Simulation summary

According to rev-vdW-DF2, AlAg4Mg3 (space group No. 166) has a density of states N(E) averaged over approximately E_F ± 0.4 eV of 0.257 states/eV per atom.
According to r2SCAN+SOC, a neutral Ag vacancy in AgPd2W (space group No. 123) (32-atom cell) has a density of states N(E) averaged over approximately E_F ± 0.4 eV of 0.554 states/eV per atom.
According to PET-OMat-S (machine-learned potential), a neutral Mo-on-Os antisite in LiMoOsAl (space group F-43m) (32-atom cell, from the pure elements) has an E_f of 1.61 eV.
According to SevenNet-0 (machine-learned potential), Mg substituting for W (12-fold site) in W (space group Pm-3n) (1 in 32) has an energy of substitution of 0.95 eV.
In experiments on Fe (Im-3m), the work function is 4.67 eV ((001) face). According to BEEF-vdW, a (001)-oriented A15 elemental iron surface (space group No. 223) (11.6 Å film) has a work function Φ of 4.18 eV.
According to r2SCAN-L, Sn3AgCu2Sb3 (space group No. 146) (remark: doubtful: it includes the strain energy of another functional's geometry) has a heat of formation of 0.14 eV atom⁻¹.
At the HISS+SOC level, a (100)-oriented HgNaCsTe2 surface (space group No. 119) (9.5 Å film) shows a computed direct band gap of 1.582 eV.
According to DFT-PBEsol, a neutral O vacancy in Zr2HfO (space group No. 52) (32-atom cell, from the pure elements) has an E_f of 5.77 eV.
At the DFT (r2SCAN) level, a (110)-oriented YLa2Mg surface (space group No. 99) (5.2 Å film) shows a work function Φ of 2.91 eV.
According to DFT (r2SCAN), a Ta substitutional on Mg (3-fold site) in low-pressure magnesium boronitride (1 in 24) (remark: doubtful: the moment doesn't fit the electron count, so bands are partly filled on this k-mesh) has a net spin magnetic moment per cell of 2 μB and a largest local magnetic moment (spin contribution) of 0.703 μB.
According to PET-MAD-S 1.6 (machine-learned potential), a neutral Hf antisite on the Al site in AlHf4Ge7 (space group No. 5) (48-atom cell, from the pure elements) has an E_f of 1.16 eV.
According to DFT (r2SCAN), a Br substitutional on S (4-fold site) in Rh3S8 (space group No. 148) (1 in 24) has a lattice parameter a of 8.109 Å, a c lattice constant of 9.844 Å, an average distance from the dopant site to its 4 nearest neighbors of 2.592 Å and a volume change per atom of 1.578 %.
According to DFT (LDA), a (100)-oriented Cd5S2Se3 surface (space group No. 5) (9.5 Å film) has a CBM depth below vacuum of 4.88 eV.
According to DFT-PBEsol, Cu substituting for Si in TaSi2 (space group P3212) (1 in 18) has a density of states N(E) averaged over approximately E_F ± 0.4 eV of 0.274 states/eV per atom.
According to HISS+SOC, a (100)-oriented Pb4MgSe5 surface (space group No. 12) (18.3 Å film) (remark: doubtful: it includes the strain energy of another functional's geometry) has a surface energy σ of 0.28 J m-2.
At the DFT-PBEsol level, a neutral Y vacancy (next to 12 Co, 3 Mg and 1 Y) in Co8Y3Mg (space group No. 160) (36-atom cell, from the pure elements) shows an E_f of 3.00 eV.
According to PET-OMat-S (machine-learned potential), CdPt10SbSi2 (space group No. 139) has a G_H of 55.28 GPa, an E_VRH of 151.1 GPa, a Γ-point frequency of the computational cell's topmost phonon branch of 353.2 1/cm, an enthalpy of mixing ΔH_mix from the P4/mmm end members Pt5CdSi and Pt5SbSi of -23.42 meV atom⁻¹, a ν_VRH of 0.366 and a longitudinal sound velocity v_l (polycrystalline) of 4.008 km/s.
At the MACE-MPA-0 (machine-learned potential) level, Al8Cu2Ni2Pt3Co (space group No. 107) shows a heat of formation of -0.65 eV atom⁻¹.
At the DFT-PBEsol level, a Pb substitutional on Sb in SnPd4Mn2Sb (space group No. 166) (1 in 4) shows a density of states N(E) averaged over approximately E_F ± 0.4 eV of 0.485 states/eV per atom, a spin polarization near the Fermi level of -15.05 %, a net spin magnetic moment per cell of 33.29 μB and a largest local magnetic moment (spin contribution) of 3.982 μB.
At the hybrid DFT (HSE06) level, a (101)-oriented InNb5 surface (space group No. 123) (9.6 Å film) shows a computed band gap E_g of 0.00 eV.
At the DFT (r2SCAN) level, a neutral Nb antisite on the W site (next to 4 Mo, 2 Nb and 2 W) in Mo2W3Nb3 (space group No. 71) (32-atom cell) shows an average outward displacement of the defect's nearest neighbors of 0.018 Å and a maximum host-atom displacement Δr_max of 0.022 Å.
According to rVV10+SOC, UTcC2 (space group Pnma) has a density of states N(E) averaged over approximately E_F ± 0.4 eV of 1.168 states/eV per atom.
According to DFT-PBEsol, Ga2Rh4La3 (space group No. 12) has a density of states N(E) averaged over approximately E_F ± 0.2 eV of 0.622 states/eV per atom.
At the WC level, a (100)-oriented AlAg2Co3 surface (space group No. 12) (8.1 Å film) shows a net magnetization of 0.78 Bohr magnetons per atom.
At the DFT (r2SCAN) level, CrMnBa2P4O14 (space group No. 1) (remark: doubtful) shows an average electron effective mass of 2.63 mₑ.
At the hybrid DFT (HSE06) level, a P substitutional on C (site 2 of 2) in AlTa4C3 (space group No. 194) (16.7% P) shows a density of states N(E) averaged over approximately E_F ± 0.4 eV of 0.253 states/eV per atom.
At the hybrid DFT (HSE06) level, Bi2AgO3F (space group No. 11) shows a computed direct band gap of 3.210 eV.
According to r2SCAN+rVV10, a neutral Se vacancy (site 3 of 3) in W2SSe3 (space group No. 44) (24-atom cell, from the pure elements) has an E_f of 3.12 eV.
At the hybrid DFT (HSE06) level, a neutral Hf-on-K antisite in K2HfPoO6 (space group Fm-3m) (30-atom cell, from the pure elements) (remark: doubtful: it includes the strain energy of another functional's geometry) shows an E_f of -1.84 eV.
At the DFT-PBEsol level, a (010)-oriented Li2Rb3I5 surface (space group No. 71) (6.1 Å film) shows a valence band maximum below the vacuum level of 5.47 eV.
According to DFT-PBEsol, a neutral Ba vacancy in Ba4SrSn3O12 (space group Im-3m) (40-atom cell) has an average outward displacement of the defect's nearest neighbors of 0.194 Å and a maximum host-atom displacement Δr_max of 0.242 Å.
At the DFT (LDA) level, a neutral Sb antisite on the Ir site in IrLaSbO (space group No. 129) (32-atom cell) shows a density of states N(E) averaged over approximately E_F ± 0.4 eV of 0.312 states/eV per atom.